Simulation summary

tetragonal silica (SiO2) (space group I4/mmm, No. 139)
functional: hybrid DFT (HSE06)
calculated min. direct gap: 7.52 eV
experiment: SiO2 (P42/mnm): optical gap 8.75 eV (single crystal, 290 K, optical absorption threshold)

tetragonal Ba2LuSi2O2Se4F3 (space group P4/mmm, No. 123)
functional: hybrid DFT (HSE06)
calculated min. direct gap: 3.33 eV
calculated band gap with SOC: 3.13 eV

monoclinic Tl3In5S8 (space group Cc, No. 9)
functional: hybrid DFT (HSE06)
calculated min. direct gap: 2.09 eV
calculated band gap with SOC: 2.01 eV

rhombohedral Cs3(CO3)Cl (space group R-3c, No. 167)
functional: hybrid DFT (HSE06)
calculated min. direct gap: 5.11 eV

rhombohedral Ca5Cd3O8 (space group R-3m, No. 166)
functional: hybrid DFT (HSE06)
calculated min. direct gap: 4.24 eV

monoclinic aluminum selenide (Al2Se3) (space group Cc, No. 9)
functional: hybrid DFT (HSE06)
calculated min. direct gap: 3.05 eV
calculated band gap with SOC: 3.01 eV
experiment: band gap 3.1 eV

CdGaBr3 (space group Pnma)
functional: hybrid DFT (HSE06)
calculated min. direct gap: 3.35 eV
calculated band gap with SOC: 3.26 eV

orthorhombic CoSc2HfO6 (space group Ibca, No. 73)
functional: r2SCAN+U
calculated min. direct gap: 3.48 eV
calculated band gap with SOC: 3.47 eV

KTlTe2 (space group I4/mcm)
functional: hybrid DFT (HSE06)
calculated min. direct gap: 0.96 eV
calculated band gap with SOC: 0.41 eV

Ca2WTeO8 (space group I-4)
functional: DFT (r2SCAN)
calculated min. direct gap: 3.70 eV

rhombohedral BaSrCaTeO6 (space group R3, No. 146)
functional: hybrid DFT (HSE06)
calculated min. direct gap: 5.49 eV
volumetric mass density: 5.63 g/cm3
decomposition energy ΔE_d (compound minus competing phases): 15 meV atom⁻¹

monoclinic Li2CaMgAl2N4 (space group Pc, No. 7)
functional: hybrid DFT (HSE06)
calculated min. direct gap: 4.43 eV

monoclinic Sn3V4O16 (space group C2/m, No. 12)
functional: hybrid DFT (HSE06)
calculated min. direct gap: 2.35 eV
calculated band gap with SOC: 2.16 eV

tetragonal Cs2LiAgTe2 (space group P-4m2, No. 115)
functional: HSE06+D3
calculated min. direct gap: 2.22 eV
calculated band gap with SOC: 1.86 eV
volumetric mass density: 5.42 g/cm3
decomposition energy ΔE_d (compound minus competing phases): -1 meV atom⁻¹

Th3P4-type Ti3N4 (space group I-43d)
functional: hybrid DFT (HSE06)
calculated min. direct gap: 1.04 eV
volumetric mass density: 5.27 g/cm3
decomposition energy ΔE_d (compound minus competing phases): 246 meV atom⁻¹

tetragonal Ag3AsSe4 (space group I-42m, No. 121)
functional: r2SCANh
calculated min. direct gap: 0.68 eV
calculated band gap with SOC: 0.60 eV
volumetric mass density: 5.68 g/cm3
decomposition energy ΔE_d (compound minus competing phases): 24 meV atom⁻¹

GaSiAs (space group Pmn21)
functional: DFT (r2SCAN)
calculated min. direct gap: 1.15 eV

orthorhombic Ti3Sn9O16 (space group C222, No. 21)
functional: hybrid DFT (HSE06)
calculated min. direct gap: 2.10 eV

Ruddlesden-Popper Ba2PbO4 (space group I4/mmm)
functional: hybrid DFT (HSE06)
calculated min. direct gap: 3.11 eV
calculated band gap with SOC: 2.42 eV
experiment: band gap 1.45 eV (powder, diffuse reflectance)

orthorhombic Li2BaSrP2 (space group Pnnm, No. 58)
functional: hybrid DFT (HSE06)
calculated min. direct gap: 1.88 eV
calculated band gap with SOC: 1.84 eV
volumetric mass density: 3.50 g/cm3
decomposition energy ΔE_d (compound minus competing phases): 11 meV atom⁻¹

orthorhombic ordered SnSe0.5S0.5 (space group Pmc21, No. 26)
functional: hybrid DFT (HSE06)
calculated min. direct gap: 1.38 eV
calculated band gap with SOC: 0.86 eV

tetragonal Cu2InAlTe4 (space group I-4, No. 82)
functional: hybrid DFT (HSE06)
calculated min. direct gap: 1.56 eV
calculated band gap with SOC: 1.32 eV
volumetric mass density: 5.56 g/cm3
decomposition energy ΔE_d (compound minus competing phases): 3 meV atom⁻¹

tetragonal RbBa2BiO (space group P4/mmm, No. 123)
functional: hybrid DFT (HSE06)
calculated min. direct gap: 0.52 eV
calculated band gap with SOC: 0.00 eV

Ag2Cd7S8 (space group P-4m2)
functional: r2SCAN+rVV10
calculated min. direct gap: 0.58 eV